HSE06 gives Zn3Rb2O4 (C2/c, monoclinic) a calculated widest gap near the Fermi level of 3.134 eV and a calculated gap between filled and empty levels of 3.134 eV.
r²SCAN predicts that phosphorus on the sulfur site (P_S) (next to 2 S) in TlNaS3 (Cm, monoclinic) (substituted fraction x = 1/18) has a calculated widest gap near the Fermi level of 0.782 eV and a calculated gap between filled and empty levels of 0.782 eV.
HSE06 gives a neutral scandium-on-hafnium antisite defect (Sc_Hf) (8-fold site) in NbHf2ScO8 (I-4, tetragonal) (simulation box of 24 atoms) (remark: doubtful: a hybrid seldom loses a moment, so this one has probably kept a false state from its start) a calculated widest gap near the Fermi level of 4.451 eV, a calculated gap between filled and empty levels of 0.000 eV, a net spin moment of the cell of 0.000 μB and a largest spin moment on one atom of 0.110 μB.
HSE06 predicts that a neutral Rh vacancy in a sheet of RhPoBr (36-atom cell) has a calculated widest gap near the Fermi level of 1.174 eV, a calculated gap between filled and empty levels of 1.174 eV, a net spin moment of the cell of 1 μB and a largest spin moment on one atom of 0.374 μB.
r2SCAN+D4 gives arsenic on the selenium site (As_Se) in CuKSe (P63/mmc, hexagonal) (substituted fraction x = 1/8) (remark: doubtful) a calculated widest gap near the Fermi level of 0.424 eV.
HSE06 gives As substituting for P (8-fold site) in K2P3 (Fmmm) (16.7% As) a calculated widest gap near the Fermi level of 1.242 eV and a calculated gap between filled and empty levels of 1.242 eV.
r2SCAN+rVV10 gives chromium on the manganese site (Cr_Mn) in MnRb3H5 (I4/mcm, tetragonal) (substituted fraction x = 1/4) (remark: not the ground state; doubtful: the run may have ended in a false, metastable or unconverged electronic or spin state) a calculated widest gap near the Fermi level of 1.330 eV and a calculated gap between filled and empty levels of 0.000 eV.
HSE06 gives SnZnSi2O7 (C2/c, monoclinic) a calculated widest gap near the Fermi level of 4.835 eV and a calculated gap between filled and empty levels of 4.835 eV.
r2SCAN50 gives antifluorite Mg2C a calculated widest gap near the Fermi level of 3.628 eV and a calculated gap between filled and empty levels of 3.628 eV.
HISS gives a neutral Na-on-Li antisite in NaLiPo (P4/nmm) (24-atom cell) a calculated widest gap near the Fermi level of 2.179 eV and a calculated gap between filled and empty levels of 2.179 eV.
DSH gives Al2GaInN4 (P-42c, tetragonal) a calculated widest gap near the Fermi level of 3.842 eV and a calculated gap between filled and empty levels of 3.842 eV.
r²SCAN gives Bi6Ca4O13 (Pm, monoclinic) a calculated widest gap near the Fermi level of 2.271 eV and a calculated gap between filled and empty levels of 2.271 eV. Experimentally, Bi6Ca4O13 (Amm2) has a band gap of 2.82 eV (powder, diffuse reflectance).